Computed values

As1 Ga1 Hf4 N2 (space group P6̄m2), (112̄0) slab, 6.6 Å film
functional: DFT (PBEsol)
D(E) averaged from about 0.2 eV below to about 0.2 eV above EF: 0.541 states/eV per atom

ordered In₀.₆₂₅Ga₀.₃₇₅As (space group Pmm2)
functional: DFT (PBEsol)
computed energy gap between occupied and unoccupied states: 0.000 eV

CsAgBr2 (space group P4/nmm), (100) surface, 10.4 Å film
functional: r2SCAN meta-GGA
E_vac − E_CBM: 2.89 eV

Ba2 Ge1 Pt6 Sn1 (space group C2/m), Hᵢ× defect, 30-atom cell
functional: r2SCAN meta-GGA
largest host-atom relaxation distance: 0.171 Å

Cu1 Mn1 Pt3 (space group Cmcm), (001) slab, 7.7 Å film
functional: DFT (PBEsol)
remark: not the ground state
surface energy: 2.28 J/m2

Si3 V1 W4 (space group I4/mcm), (100) slab, 9.6 Å film
functional: HSE12s
vacuum work function: 4.81 eV

MoPt2-type WPt₂
functional: r2SCAN meta-GGA
computed band gap Eg: 0.00 eV

Se2 Te2 Ti1 Zr1 (space group P2/m), nanosheet, 3 layers
functional: rVV10
vacuum work function: 5.17 eV

C1 Hf2 Mg1 (space group P6₃/mmc), V_Hf× defect, 32-atom cell
functional: DFT (PBEsol)
D(E) averaged from about 0.4 eV below to about 0.4 eV above EF: 0.656 states/eV per atom

Cd1 Cl1 O2 Sb1 (space group P2₁/m)
functional: HSE06 hybrid DFT
a-axis lattice constant: 6.212 Å
b: 3.971 Å
c lattice constant: 7.628 Å
D_calc: 5.476 g/cc
mean nearest-neighbour distance: 2.179 Å
cell angle beta (conventional cell): 103.5 °

Al1 Cu1 S1 Te1 (space group Cc)
functional: HSE06 hybrid DFT
computed band gap Eg: 2.55 eV

Ge1 O8 Si2 Sn1 (space group Pm), N_O defect (site 2 of 8), 12.5% N
functional: WC
computed energy gap between occupied and unoccupied states: 0.473 eV

Al3 Mo4 (space group I4/mmm), Ga_Al defect (next to 8 Al and 6 Mo), 1 in 15
functional: r2SCAN meta-GGA
D(E) averaged from about 0.4 eV below to about 0.4 eV above EF: 0.493 states/eV per atom

delafossite YCuO₂ (space group R3̄m), Rh_Cu defect, 1 in 7
functional: HSE06 hybrid DFT
substitutional energy: 1.51 eV

Ge2 Si5 Sn5 (space group Pm), Bi_Sn defect (next to 1 Ge and 3 Sn), 1 in 10
functional: BEEF-vdW
remark: doubtful: it includes the strain energy of another functional's geometry
substitutional energy: 0.62 eV

Al2 Fe2 Pt1 Rh1 Ti2 (space group P4̄m2), Ru_Rh defect, 1 in 4
functional: DFT (PBEsol)
a-axis lattice constant: 4.193 Å
c lattice constant: 5.964 Å
average bond length at the dopant site (8 nearest neighbors): 2.545 Å
per-atom volume change ΔV/V0: -0.205 %

Ag2 Au1 Sr1 (space group R3m), Cd_Ag defect (10-fold site), 1 in 16
functional: DFT (PBEsol)
D(E) averaged from about 0.4 eV below to about 0.4 eV above EF: 0.349 states/eV per atom

delafossite CuAlO₂ (space group R3̄m), W_Al defect, 1 in 13
functional: r2SCAN meta-GGA
remark: doubtful: two programs disagree under PBEsol
maximum local spin moment: 1.611 μ_B

Cr2 La3 N6 (space group I4/mmm), (101) slab, 11.2 Å film
functional: r2SCAN meta-GGA
remark: doubtful
vacuum work function: 3.60 eV

Sb1 Th1 (space group Pm3̄m), (110) slab, 13.5 Å film
functional: r2SCAN+SOC
D(E) averaged from about 0.2 eV below to about 0.2 eV above EF: 0.966 states/eV per atom

TaRuSi (space group P21/m), (010) surface, 5.6 Å film
functional: DFT (PBEsol)
computed band gap Eg: 0.00 eV
lab value: bulk TaRuSi (Ima2): band gap 0 eV (a metal, no gap)

As1 In1 Se1 Zn1 (space group R3m), (112̄0) slab, 4.2 Å film
functional: HSE06 hybrid DFT
computed band gap Eg: 2.65 eV

YScSe2 (space group R3m), (11-20) surface, 7.6 Å film
functional: BEEF-vdW
D(E) averaged from about 0.2 eV below to about 0.2 eV above EF: 0.684 states/eV per atom

Pt1 Sr2 Zn1 (space group P2₁/m), (010) slab, 8.8 Å film
functional: r2SCAN+SOC
remark: doubtful: it includes the strain energy of another functional's geometry
surface energy: 0.67 J/m2